DFT (r2SCAN) gives cubic Sc3AsTe3 [I4_132, cubic] a density of 5.22 g/cm³, an energy above competing phases of 22 meV/atom, a cohesive energy of 4.57 eV/atom and a states at Fermi level of 0.05 per eV per atom. hybrid DFT (HSE06) predicts that orthorhombic TlTiTaO5 [Pnma, orthorhombic] has a magnetic moment of 0.0 μB per atom. the study of doping limits (r2SCAN, against HSE06's band edges) gives tetragonal strontium stannate [I4/mcm, tetragonal] a n-type doping limit below the conduction-band bottom of -0.91 eV and a p-type doping limit above the valence-band top of 1.03 eV. HSE06, as a correction to r2SCAN+rVV10 gives a (001) slab of monoclinic PdSeO3 (palladium selenite) [P2_1/m, monoclinic] an ionisation energy by HSE06 of 6.42 eV and an electron affinity by HSE06 of 3.65 eV. r2SCAN+rVV10 predicts that a (111) slab of cubic cesium silver bismuth chloride has an ionization energy of 5.5 eV. In the lab, Cs2AgBiCl6 (Fm-3m) shows an ionisation energy of 6 eV (film, UPS). r2SCAN+rVV10 predicts that orthorhombic Th4As3Se [Pmmm, orthorhombic] has a magnetic moment of 0.0 μB per atom. the study of adsorption in HSE06 (starting from r2SCAN's structures) gives a (010) slab of monoclinic AgGeSiP3 [Cm, monoclinic] an adsorption energy of O by HSE06 of 0.05 eV. DFT (r2SCAN) predicts that Sc2Co2Al [Immm] has a mean energy of a set of vacancies of 1.92 eV. DFT (r2SCAN) predicts that orthorhombic Hf2ZrN [Cmmm, orthorhombic] has a density of 10.87 g/cm³, an energy above competing phases of 6 meV/atom, a cohesive energy of 6.84 eV/atom and a states at Fermi level of 0.40 per eV per atom. DFT (r2SCAN) gives a (101) slab of tetragonal BiTh2N2 [I4/mmm, tetragonal] a work function of 3.9 eV. DFT (r2SCAN) predicts that rhombohedral Cu3Al2 [R-3m, rhombohedral] has a bulk modulus of 142 GPa. DFT (r2SCAN) predicts that monoclinic Mg5Pt3 [C2/m, monoclinic] has a formation energy of -0.7 eV per atom. DFT (r2SCAN) gives hexagonal HfMoN2 [P6_3/mmc, hexagonal] a volume of 11 Å³ per atom. DFT (r2SCAN) gives a (001) slab of tetragonal Ir2InB2 [I4/mmm, tetragonal] a surface energy of 1.2 J/m². DFT (r2SCAN) gives a (10-10) slab of Zr2AlN MAX phase (slab: large) an adsorption energy of H by r2SCAN of -0.98 eV. DFT (r2SCAN) gives a (010) slab of orthorhombic Sc6Co5 [Immm, orthorhombic] a surface energy of 1.6 J/m².